Calculated properties

formula & symmetry & case & theory & remark & result & expt. \\
\hline
A15 Zr$_{3}$Au & Pm$\bar{3}$n & - & r2SCAN & - & lattice parameter a 5.510 angstrom; crystal density 9.343 g/cm^3; avg. NN distance r$_{NN}$ 2.836 angstrom; shortest bond length from Au to its first coordination sphere 3.080 angstrom; maximum distance from Au to its first-shell neighbors 3.080 angstrom & a = 5.482 Å (A15) \\
pre-perovskite PbTiO$_{3}$ & - & at 5 GPa & r2SCAN & - & lattice parameter a 12.07 angstrom; unit-cell edge length c 3.780 angstrom; crystal density 7.308 g/cm^3; avg. NN distance r$_{NN}$ 1.910 angstrom & PbTiO3 (I4/m) at ambient pressure: a = 12.385, c = 3.82 Å (293 K, synchrotron powder diffraction); PbTiO3 (tetragonal, P4mm) at ambient pressure: density = 7.94 g/cm³ (calculated from crystal structure) \\
Ti5Co6Ni & Immm & at 3 GPa & r2SCAN & - & lattice parameter a 3.973 angstrom; b-axis length 6.185 angstrom; unit-cell edge length c 11.84 angstrom; crystal density 7.435 g/cm^3; avg. NN distance r$_{NN}$ 2.441 angstrom; shortest bond length from Ni to its first coordination sphere 2.586 angstrom & - \\
Ti2Sn3S5Se5 & Cm & - & r2SCAN+D3(BJ) & - & lattice parameter a 31.74 angstrom; b-axis length 3.644 angstrom; unit-cell edge length c 6.031 angstrom; crystal density 4.795 g/cm^3; avg. NN distance r$_{NN}$ 2.527 angstrom; ∠(a, c) of the conventional cell 90.42 degrees & - \\
orthorhombic Au$_{2}$CuAlTe$_{4}$ & Fmm2 & - & r2SCAN & - & lattice parameter a 8.489 angstrom; b-axis length 8.505 angstrom; unit-cell edge length c 12.66 angstrom; crystal density 7.229 g/cm^3; avg. NN distance r$_{NN}$ 2.599 angstrom & - \\
trigonal Hf$_{2}$ZrSn$_{2}$Se$_{10}$ & P$\bar{3}$m1 & (0001)-plane biaxial strain: -2% & HSE06+D3 & - & lattice parameter a 3.699 angstrom; unit-cell edge length c 32.04 angstrom; crystal density 6.453 g/cm^3; avg. NN distance r$_{NN}$ 2.662 angstrom; shortest bond length from Hf to its first coordination sphere 2.652 angstrom; maximum distance from Hf to its first-shell neighbors 2.652 angstrom & - \\
orthorhombic Ba$_{4}$Ga$_{3}$Ge & Pmm2 & - & r2SCAN & - & lattice parameter a 4.428 angstrom; b-axis length 4.984 angstrom; unit-cell edge length c 12.66 angstrom; crystal density 4.940 g/cm^3; avg. NN distance r$_{NN}$ 3.064 angstrom & - \\
orthorhombic Co$_{2}$NiCuAl$_{4}$ & Amm2 & - & r2SCAN & - & lattice parameter a 4.080 angstrom; b-axis length 5.623 angstrom; unit-cell edge length c 8.212 angstrom; crystal density 6.135 g/cm^3; avg. NN distance r$_{NN}$ 2.442 angstrom & - \\
monoclinic Zr$_{2}$Ti$_{2}$Ge$_{3}$ & C2/m & - & r2SCAN & - & lattice parameter a 12.13 angstrom; b-axis length 3.837 angstrom; unit-cell edge length c 6.242 angstrom; crystal density 5.781 g/cm^3; avg. NN distance r$_{NN}$ 2.567 angstrom; ∠(a, c) of the conventional cell 101.2 degrees & - \\
trigonal PbWS$_{2}$Se$_{2}$ & P$\bar{3}$m1 & - & r2SCAN+rVV10 & - & lattice parameter a 3.596 angstrom; unit-cell edge length c 12.06 angstrom; crystal density 7.536 g/cm^3; avg. NN distance r$_{NN}$ 2.610 angstrom & - \\
cubic CuVO$_{3}$ & Im$\bar{3}$ & - & r2SCAN & - & lattice parameter a 7.213 angstrom; crystal density 5.752 g/cm^3; avg. NN distance r$_{NN}$ 1.941 angstrom; shortest bond length from Cu to its first coordination sphere 1.955 angstrom; maximum distance from Cu to its first-shell neighbors 2.555 angstrom & a = 7.248 Å (polycrystal) \\
LaCoGe3 & I4mm & +2% biaxial strain in the (001) plane & r2SCAN & - & lattice parameter a 4.425 angstrom; unit-cell edge length c 9.706 angstrom; crystal density 7.264 g/cm^3; avg. NN distance r$_{NN}$ 2.509 angstrom; shortest bond length from Co to its first coordination sphere 2.292 angstrom; maximum distance from Co to its first-shell neighbors 2.381 angstrom & unstrained LaCoGe3 (tetragonal BaNiSn3 type, I4mm): a = 4.351, c = 9.872 Å (300 K, powder X-ray diffraction) \\
tetragonal WFe$_{3}$Ni$_{4}$ & I4/mmm & at 2 GPa & PBEsol & - & lattice parameter a 3.484 angstrom; unit-cell edge length c 14.54 angstrom; crystal density 11.03 g/cm^3; avg. NN distance r$_{NN}$ 2.463 angstrom; shortest bond length from W to its first coordination sphere 2.463 angstrom; maximum distance from W to its first-shell neighbors 2.544 angstrom & - \\
KTi2F7 & Cmmm & - & r2SCAN & - & lattice parameter a 6.411 angstrom; b-axis length 10.23 angstrom; unit-cell edge length c 3.981 angstrom; crystal density 3.406 g/cm^3; avg. NN distance r$_{NN}$ 2.086 angstrom & - \\
2H-WTe$_{2}$ & - & at 1 GPa & r2SCAN+rVV10 & - & lattice parameter a 3.529 angstrom; unit-cell edge length c 14.01 angstrom; crystal density 9.651 g/cm^3; avg. NN distance r$_{NN}$ 2.721 angstrom; shortest bond length from W to its first coordination sphere 2.721 angstrom; maximum distance from W to its first-shell neighbors 2.721 angstrom & WTe2 (Pmn21) at ambient pressure: density = 9.43 g/cm³ \\
CTe2 & P42/mnm & - & HSE06+D3 & - & lattice parameter a 7.080 angstrom; unit-cell edge length c 4.830 angstrom; crystal density 3.666 g/cm^3; avg. NN distance r$_{NN}$ 1.896 angstrom; shortest bond length from Te to its first coordination sphere 1.896 angstrom; maximum distance from Te to its first-shell neighbors 1.896 angstrom & - \\
tetragonal UIr$_{2}$Ge$_{2}$ & I4/mmm & - & PBEsol & not the ground state & lattice parameter a 4.063 angstrom; unit-cell edge length c 10.33 angstrom; crystal density 14.94 g/cm^3; avg. NN distance r$_{NN}$ 2.571 angstrom; shortest bond length from Ge to its first coordination sphere 2.417 angstrom; maximum distance from Ge to its first-shell neighbors 2.453 angstrom & - \\
hexagonal GeSe & P6$_{3}$/mmc & at 2 GPa & r2SCAN & - & lattice parameter a 3.839 angstrom; unit-cell edge length c 6.898 angstrom; crystal density 5.720 g/cm^3; avg. NN distance r$_{NN}$ 2.808 angstrom; shortest bond length from Ge to its first coordination sphere 2.808 angstrom; maximum distance from Ge to its first-shell neighbors 2.808 angstrom & GeSe (Pnma) at ambient pressure: density = 5.6 g/cm³ \\
rhombohedral BeCu$_{4}$S$_{5}$ & R3m & (11$\bar{2}$0)-plane biaxial strain: -1% & r2SCAN & - & lattice parameter a 3.559 angstrom; unit-cell edge length c 44.69 angstrom; crystal density 4.258 g/cm^3; avg. NN distance r$_{NN}$ 2.185 angstrom; shortest bond length from S to its first coordination sphere 2.107 angstrom; maximum distance from S to its first-shell neighbors 2.276 angstrom & - \\
monoclinic Ga$_{2}$ScAl$_{3}$N$_{4}$P$_{2}$ & Cm & (001)-plane biaxial strain: +1% & HSE06 & - & lattice parameter a 17.87 angstrom; b-axis length 3.495 angstrom; unit-cell edge length c 5.581 angstrom; crystal density 3.654 g/cm^3; avg. NN distance r$_{NN}$ 2.008 angstrom; shortest bond length from Sc to its first coordination sphere 2.073 angstrom & - \\
orthorhombic Fe$_{2}$Ni & Immm & (010)-plane biaxial strain: +1% & PBEsol & - & lattice parameter a 2.530 angstrom; b-axis length 3.334 angstrom; unit-cell edge length c 7.884 angstrom; crystal density 8.510 g/cm^3; avg. NN distance r$_{NN}$ 2.465 angstrom; shortest bond length from Ni to its first coordination sphere 2.465 angstrom & - \\
orthorhombic InGaS$_{3}$ & Cmc2$_{1}$ & - & HSE06+D3 & - & lattice parameter a 3.761 angstrom; b-axis length 19.51 angstrom; unit-cell edge length c 6.151 angstrom; crystal density 4.132 g/cm^3; avg. NN distance r$_{NN}$ 2.326 angstrom & a = 3.811, b = 19.06, c = 6.194 Å (on the paper's own axes) \\
Na5CuN2 & I4/mmm & -0.5% uniaxial strain along [001] & r2SCAN & - & lattice parameter a 6.714 angstrom; unit-cell edge length c 8.124 angstrom; crystal density 1.873 g/cm^3; avg. NN distance r$_{NN}$ 2.158 angstrom; shortest bond length from Na to its first coordination sphere 2.223 angstrom; maximum distance from Na to its first-shell neighbors 2.381 angstrom & - \\
wurtzite-stannite MgCu$_{2}$SiSe$_{4}$ & - & (010)-plane biaxial strain: +4.5% & r2SCAN & - & lattice parameter a 8.307 angstrom; b-axis length 6.529 angstrom; unit-cell edge length c 6.807 angstrom; crystal density 4.457 g/cm^3; avg. NN distance r$_{NN}$ 2.387 angstrom; shortest bond length from Si to its first coordination sphere 2.295 angstrom & MgCu2SiSe4 (Pmn21): a = 7.953, b = 6.797, c = 6.507 Å (single crystal, 293 K, single-crystal X-ray diffraction, on the paper's own axes); unstrained MgCu2SiSe4 (orthorhombic, Pmn21): density = 4.676 g/cm³ (single crystal, calculated from X-ray cell) \\
BiSbP2Te6 & Cm & - & r2SCAN+D3(BJ) & - & lattice parameter a 14.58 angstrom; b-axis length 4.105 angstrom; unit-cell edge length c 10.42 angstrom; crystal density 6.227 g/cm^3; avg. NN distance r$_{NN}$ 2.747 angstrom; ∠(a, c) of the conventional cell 97.80 degrees & - \\
tetragonal La$_{2}$Ir$_{3}$CuGa$_{4}$ & P$\bar{4}$m2 & (110)-plane biaxial strain: -1% & r2SCAN & - & lattice parameter a 4.263 angstrom; unit-cell edge length c 10.35 angstrom; crystal density 10.57 g/cm^3; avg. NN distance r$_{NN}$ 2.648 angstrom; shortest bond length from La to its first coordination sphere 3.210 angstrom; maximum distance from La to its first-shell neighbors 3.360 angstrom & - \\
Nb3Rh & Pm-3n & - & PBEsol & - & lattice parameter a 5.104 angstrom; crystal density 9.534 g/cm^3; avg. NN distance r$_{NN}$ 2.627 angstrom & a = 5.137 Å (A15) \\
hexagonal InN & - & (0001)-plane biaxial strain: +0.75% & r2SCAN & - & lattice parameter a 3.578 angstrom; unit-cell edge length c 5.694 angstrom; crystal density 6.778 g/cm^3; avg. NN distance r$_{NN}$ 2.172 angstrom; shortest bond length from In to its first coordination sphere 2.172 angstrom; maximum distance from In to its first-shell neighbors 2.177 angstrom & unstrained InN (P63mc): a = 3.533, c = 5.693 Å (300 K), density = 6.81 g/cm³ (298 K) \\
Sc3GaAl2N6 & Cm & - & r2SCAN & - & lattice parameter a 11.39 angstrom; b-axis length 3.357 angstrom; unit-cell edge length c 7.697 angstrom; crystal density 3.889 g/cm^3; avg. NN distance r$_{NN}$ 1.962 angstrom; ∠(a, c) of the conventional cell 96.49 degrees & - \\
Al$_{2}$Si$_{2}$P$_{3}$Br$_{3}$ & - & 2D sheet & HSE06 & - & lattice parameter a 6.544 angstrom; avg. NN distance r$_{NN}$ 2.234 angstrom; thickness t measured between outermost atomic centres 3.958 angstrom & - \\
VNi3Se4 & P-42m & +1% biaxial strain in the (001) plane & r2SCAN & - & lattice parameter a 5.364 angstrom; unit-cell edge length c 5.400 angstrom; crystal density 5.803 g/cm^3; avg. NN distance r$_{NN}$ 2.345 angstrom; shortest bond length from Se to its first coordination sphere 2.341 angstrom; maximum distance from Se to its first-shell neighbors 2.370 angstrom & - \\
rhombohedral Cd$_{4}$HgSe$_{2}$Te$_{3}$ & R3m & +1.2% axial strain in the [11$\bar{2}$0] direction & HSE06 & - & lattice parameter a 4.521 angstrom; unit-cell edge length c 55.27 angstrom; crystal density 6.013 g/cm^3; avg. NN distance r$_{NN}$ 2.737 angstrom; shortest bond length from Cd to its first coordination sphere 2.665 angstrom; maximum distance from Cd to its first-shell neighbors 2.847 angstrom & - \\